YAgP (#187) by r2SCAN meta-GGA => volume 20 Å³/atom
Cu<sub>3</sub>Rh<sub>4</sub>Ge<sub>2</sub> (#164) by HSE06 hybrid DFT => volume 13 Å³/atom
CuAgHgSnS<sub>4</sub> (#82), +2.25% (001) biaxial strain by HSE06 hybrid DFT => volume 23 Å³/atom
half-Heusler NbIrSn, +1.6% (001) biaxial strain by optB86b-vdW => volume 20 Å³/atom
HfIn<sub>2</sub> (#123) by MACE-MPA-0 (machine-learned potential) => volume 24 Å³/atom
A15 Cr<sub>3</sub>Si by HSE06 hybrid DFT => volume 11 Å³/atom; vs measured: volume 11.81 Å³/atom (diffraction)
CuInSn (#216) by PET-OMAD-S (machine-learned potential) => volume 21 Å³/atom
LiAg<sub>2</sub>NbS<sub>4</sub> (#111) by DFT (PBEsol) => volume 26 Å³/atom
NbTi<sub>3</sub>C<sub>4</sub> (#65) by HISS => volume 10 Å³/atom
WSn<sub>2</sub>S<sub>5</sub>Te (#156) by rVV10 => volume 23 Å³/atom
CdMn<sub>4</sub>Se<sub>4</sub>Te (#8) by MACE-MPA-0 (machine-learned potential) (remark: not the ground state) => volume 28 Å³/atom
RhCd<sub>2</sub>Zn<sub>3</sub> (#123) by SOGGA => volume 16 Å³/atom
ScPS (#129) by vdW-DF3-opt2 => volume 16 Å³/atom
Al<sub>2</sub>C (#194) by DFT (PBEsol) => volume 13 Å³/atom
LiYPdSi (#216) by DFT-LDA => volume 16 Å³/atom
epsilon-TiO, +1.5% (0001) biaxial strain by PET-OMat-S (machine-learned potential) => volume 11 Å³/atom; vs measured: unstrained TiO (Fm-3m): volume 9.89 Å³/atom (diffraction)
RuCuAl (#63) by DFT-LDA => volume 13 Å³/atom
TiRhAl<sub>2</sub> (#187) by DFT (PBEsol) => volume 15 Å³/atom
GaSiTe (#12) by rVV10 => volume 28 Å³/atom
AgPS (#62), +1.2% (001) biaxial strain by r2SCAN meta-GGA => volume 21 Å³/atom
CsKSe (F-43m) by DFT (PBEsol) => volume 43 Å³/atom
PdAuAgSn<sub>2</sub> (#156) by DFT (PBEsol) => volume 20 Å³/atom
Ba<sub>2</sub>LiAuAs<sub>2</sub> (#187) by r2SCAN+rVV10 => volume 27 Å³/atom
Ca2RuNiGe2 (P-4m2) by HSE06 hybrid DFT => volume 20 Å³/atom